Calculated properties

cubic Ag7CuP4 (P-43m) / r2SCAN / density of states N(E) averaged over approximately E_F ± 0.4 eV: 0.418 states/eV per atom / highest zone-center phonon frequency of the computed cell: 272.0 cm-1 / mixing energy relative to Cu2P and Ag2P in the Fm-3m structure: 23.06 meV/atom
cubic FeLaO3 / MS-PBEl / density of states N(E) averaged over approximately E_F ± 0.4 eV: 0.426 states/eV per atom / spin polarisation of the electronic states near the Fermi level: -53.19 % / largest atomic spin magnetic moment: 3.213 Bohr magnetons [experimental value: FeLaO3 (Pnma): ordered moment 3.77 μB (powder, for Fe, time-of-flight neutron diffraction)]
orthorhombic Al2Ga2NbZr (Imm2) / PBEsol / density of states N(E) averaged over approximately E_F ± 0.4 eV: 0.378 states/eV per atom / Hill-averaged shear modulus G_H: 89.03 GPa / Hill-averaged Young's modulus: 219.3 GPa / highest zone-center phonon frequency of the computed cell: 473.6 cm-1 / mixing energy relative to ZrNbAl4 and ZrNbGa4 in the F-43m structure: -33.68 meV/atom / VRH Poisson's ratio: 0.232
monoclinic ordered Sn1.5Ge0.5C (Cm) / r2SCAN / density of states N(E) averaged over approximately E_F ± 0.4 eV: 0.062 states/eV per atom / highest zone-center phonon frequency of the computed cell: 570.8 cm-1
orthorhombic Li2NaSe9 (Imm2) / HSE06 / density of states N(E) averaged over approximately E_F ± 0.4 eV: 0.234 states/eV per atom
Sc6NiRu2Ir3 (C2/m) / r2SCAN / density of states N(E) averaged over approximately E_F ± 0.4 eV: 0.329 states/eV per atom
Hf8AlPb3 (P422) / HSE06 / density of states N(E) averaged over approximately E_F ± 0.4 eV: 0.388 states/eV per atom / highest zone-center phonon frequency of the computed cell: 325.2 cm-1
trigonal As5P6Sb (P31m) / rVV10 / density of states N(E) averaged over approximately E_F ± 0.4 eV: 0.155 states/eV per atom / Hill-averaged shear modulus G_H: 18.31 GPa / Hill-averaged Young's modulus: 45.00 GPa / highest zone-center phonon frequency of the computed cell: 385.7 cm-1 / mixing energy relative to AsP and SbP in the P-3m1 structure: 5.813 meV/atom / VRH Poisson's ratio: 0.229
orthorhombic CdCu2Se2SnTe2 (Fmm2) / BEEF-vdW / density of states N(E) averaged over approximately E_F ± 0.4 eV: 0.206 states/eV per atom
cubic GeP2 (Pa-3), under 4 GPa / HSE06 / density of states N(E) averaged over approximately E_F ± 0.4 eV: 0.157 states/eV per atom
cubic AgAu4Sn (F-43m) / r2SCAN / density of states N(E) averaged over approximately E_F ± 0.4 eV: 0.445 states/eV per atom / highest zone-center phonon frequency of the computed cell: 215.8 cm-1
rhombohedral MgRh3Sr2 (R-3m) / HSE06 (remark: doubtful: the average over energy may be far from the value at the Fermi level itself, and can even change the other way) / density of states N(E) averaged over approximately E_F ± 0.4 eV: 0.391 states/eV per atom
monoclinic Bi6CaIn3Sr2 (C2/m), strained +1.5% in shear between [001] and [010] / PBEsol / density of states N(E) averaged over approximately E_F ± 0.4 eV: 0.458 states/eV per atom / E_strained − E_unstrained: 0.369 meV/atom / τ_shear: 0.246 GPa
Ti5SnIn2O2 (I4/mmm) / HISS / density of states N(E) averaged over approximately E_F ± 0.4 eV: 0.508 states/eV per atom / highest zone-center phonon frequency of the computed cell: 575.2 cm-1
TiRh2Sn (Fmmm) / HSE06 / density of states N(E) averaged over approximately E_F ± 0.4 eV: 0.246 states/eV per atom
hexagonal Ga2Sr (P63/mmc) / HSE06 / density of states N(E) averaged over approximately E_F ± 0.4 eV: 0.163 states/eV per atom / highest zone-center phonon frequency of the computed cell: 199.3 cm-1
trigonal Cd3LaY2 (P-3m1) / r2SCAN / density of states N(E) averaged over approximately E_F ± 0.4 eV: 0.882 states/eV per atom / mixing energy relative to LaCd and YCd in the Pm-3m structure: 16.9 meV/atom
tetragonal Ir5Ni (P4/mmm) / HSE12s / density of states N(E) averaged over approximately E_F ± 0.4 eV: 0.671 states/eV per atom
cubic Cu3HfS4 (P-43m) / r²SCAN-L / density of states N(E) averaged over approximately E_F ± 0.4 eV: 0.755 states/eV per atom
orthorhombic Al3Cu2Ni (Imma) / PBEsol / density of states N(E) averaged over approximately E_F ± 0.4 eV: 0.294 states/eV per atom / Hill-averaged shear modulus G_H: 70.80 GPa / Hill-averaged Young's modulus: 178.6 GPa / highest zone-center phonon frequency of the computed cell: 373.0 cm-1 / mixing energy relative to AlCu and AlNi in the P6/mmm structure: -15.92 meV/atom / VRH Poisson's ratio: 0.262
EuGe2-type CaSi2 / r²SCAN-L / density of states N(E) averaged over approximately E_F ± 0.4 eV: 0.158 states/eV per atom
Hf2Ti3ZrN6 (P-3m1) / BEEF-vdW / density of states N(E) averaged over approximately E_F ± 0.4 eV: 0.411 states/eV per atom
CrTiTaC3 (Imm2) / PBEsol (remark: doubtful: it relaxed to a cell whose proportions differ from the given one's by over 8%) / density of states N(E) averaged over approximately E_F ± 0.4 eV: 0.512 states/eV per atom / spin polarisation of the electronic states near the Fermi level: 33.77 % / highest zone-center phonon frequency of the computed cell: 774.3 cm-1 / largest atomic spin magnetic moment: 1.381 Bohr magnetons
Fe2CoSi (C2/m) / PBEsol (remark: doubtful: it relaxed to a cell whose proportions differ from the given one's by over 8%) / density of states N(E) averaged over approximately E_F ± 0.4 eV: 0.982 states/eV per atom / spin polarisation of the electronic states near the Fermi level: -37.28 % / highest zone-center phonon frequency of the computed cell: 363.2 cm-1 / largest atomic spin magnetic moment: 2.105 Bohr magnetons
cubic W (Pm-3n) / HISS / density of states N(E) averaged over approximately E_F ± 0.4 eV: 0.237 states/eV per atom
orthorhombic Hf6In3Nb2V (Cmmm) / HSE06 / density of states N(E) averaged over approximately E_F ± 0.4 eV: 0.497 states/eV per atom / spin polarisation of the electronic states near the Fermi level: 0.61 %
cubic Co3Cr (Pm-3m) / HSE06 / density of states N(E) averaged over approximately E_F ± 0.4 eV: 0.339 states/eV per atom / spin polarisation of the electronic states near the Fermi level: 2.24 % / largest atomic spin magnetic moment: 3.799 Bohr magnetons
trigonal HfMo3S6Te2 (P3m1) / r²SCAN+D3(BJ) / density of states N(E) averaged over approximately E_F ± 0.4 eV: 0.176 states/eV per atom / Hill-averaged shear modulus G_H: 30.26 GPa / Hill-averaged Young's modulus: 75.72 GPa / elastic stiffness constant C11: 172.4 GPa / elastic stiffness constant C12: 53.82 GPa / elastic stiffness constant C13: 10.80 GPa
hexagonal Al5Ti (P6322) / MS2 / density of states N(E) averaged over approximately E_F ± 0.4 eV: 0.616 states/eV per atom / spin polarisation of the electronic states near the Fermi level: -6.38 % / largest atomic spin magnetic moment: 0.502 Bohr magnetons
orthorhombic Al2WZn (Fmmm) / optB88-vdW / density of states N(E) averaged over approximately E_F ± 0.4 eV: 0.106 states/eV per atom
monoclinic FeNbTi2V2 (C2/m) / r2SCAN / density of states N(E) averaged over approximately E_F ± 0.4 eV: 0.923 states/eV per atom / highest zone-center phonon frequency of the computed cell: 378.9 cm-1 / mixing energy relative to Ti2V3Fe and Ti2Nb3Fe in the R-3m structure: 27.70 meV/atom
La3Y2LuSb3Bi3 (Cm) / HSE06 / density of states N(E) averaged over approximately E_F ± 0.4 eV: 0.105 states/eV per atom / mixing energy relative to LaYSbBi and LaLuSbBi in the R3m structure: 0.732 meV/atom